Compound  Symmetry  System  Functional  Remark  Calculated widest gap in the density of states around E_F [eV]  measured
alpha-Si3N4  P31c  neutral N vacancy (site 3 of 4), 28-atom cell  DFT (LDA)  doubtful  1.224  undoped Si3N4 (P31c): optical gap = 5.6 eV (powder, diffuse reflectance edge)